Calculated properties

Compound, Symmetry, Method, Volume [Å³ per atom], expt.
Mo2Ru3Ni, P3m1, r2SCAN+rVV10, 14, -
Sn5STe4, R-3m, GGA-PBEsol, 29, -
InGaO3, P61, r²SCAN, 16, InGaO3 (P63/mmc): volume 11.42 Å³/atom (diffraction)
Cu4MnSe4, I-42m, r²SCAN, 19, -
trigonal MgBaPH, "P3m1, #156", GGA-PBEsol, 20, -
monoclinic CrVNbWC3, "Pm, #6", r²SCAN, 11, -
cubic CuZn, "Fd-3m, #227", HSE, 13, CuZn (Pm-3m): volume 12.77 Å³/atom (diffraction)
orthorhombic InAgMg2S4, "Fmm2, #42", r²SCAN, 24, -
tetragonal AgNi6Ir, "P4/mmm, #123", GGA-PBEsol, 12, -
GaSnBi, I4mm, PET-OMat-S (machine-learned potential), 27, -
tetragonal PbGaMg4, "P4/mmm, #123", r²SCAN, 24, -
tetragonal Ni2Si, "I4/mmm, #139", HSEsol, 12, Ni2Si (P63/mmc): volume 10.22 Å³/atom (diffraction)